Crystal, Space group, experiment, Functional, Result
Ca12Al14O33, I-4, -, rVV10, a-axis lattice constant 12.098 Å; c-axis lattice parameter 11.997 Å
B2 MgAg, Pm-3m, "a = 3.31 Å (CsCl type, 298 K)", vdW-DF3-opt2, a-axis lattice constant 3.302 Å
orthorhombic NiSO4 (nickelous sulfate), #63, "a = 5.155, b = 7.842, c = 6.338 Å (diffraction, on the paper's own axes)", B3LYP, a-axis lattice constant 5.189 Å; b-axis length 7.978 Å; c-axis lattice parameter 6.470 Å
C15 Ir2Y, #227, a = 7.5 Å (diffraction), DFT (PBEsol), a-axis lattice constant 7.493 Å
cubic caesium calcium chloride, -, "a = 5.399 Å (cubic perovskite, 260 K, neutron powder diffraction)", revPBE+D3, a-axis lattice constant 5.431 Å
orthorhombic cupric telluride, -, "a = 3.149, b = 4.086, c = 6.946 Å (on the paper's own axes)", HSE06+D3, a-axis lattice constant 3.026 Å; b-axis length 4.043 Å; c-axis lattice parameter 6.697 Å
FeB-type thorium monosilicide, -, "a = 7.88, b = 4.15, c = 5.89 Å (diffraction, on the paper's own axes)", RPBE, a-axis lattice constant 8.015 Å; b-axis length 4.153 Å; c-axis lattice parameter 5.928 Å
melilite-type CdSr2Ge2OS6, -, a = 9.592 Å (tetragonal), PBE0, a-axis lattice constant 9.679 Å; c-axis lattice parameter 6.247 Å